DFT results

When isoferroplatinum (FePt3) is calculated with revPBE (remark: not the ground state; doubtful: it includes the strain energy of another functional's geometry), the ΔHf is -0.2 eV atom⁻¹. When it is measured, the formation enthalpy is -82.78 kJ/mol (high-temperature direct synthesis calorimetry).